Experiment gives unstrained BTe3O3F15 (P63/m) a volume of 15.40 Å³/atom (diffraction). Calculations on BTe3O3F15 (P6_3/m, No. 176) (ε_biax = -1.5% in the (0001) plane) with r²SCAN+D3(BJ) yield a volume of 13.8 Å^3/atom.
Calculations on ordered Cs0.5Na0.5Br (P4/nmm, No. 129) (ε_biax = -0.75% in the (001) plane) with r2SCAN yield a volume of 37.8 Å^3/atom.
With PBEsol, we obtain for InGaZnO4 (R3m, No. 160) a volume of 11.7 Å^3/atom.
With PBEsol, we obtain for Cr3Fe5 (Cmmm) (-2% biaxial strain in the (001) plane) (remark: doubtful) a volume of 10.3 Å^3/atom.
With r2SCAN, we obtain for TaAs2SbO10 (Fmm2, No. 42) (P = 8 GPa) a volume of 10.8 Å^3/atom.
Calculations on Cs2Rb2AuBr2Cl (P2/m, No. 10) with LDA yield a volume of 39.0 Å^3/atom.
With PET-OMAD-S (machine-learned potential), we obtain for MgCdZnHgS4 (I-4) a volume of 22.8 Å^3/atom.
Calculations on YAgGa (C2/m, No. 12) with SevenNet-0 (machine-learned potential) yield a volume of 21.5 Å^3/atom.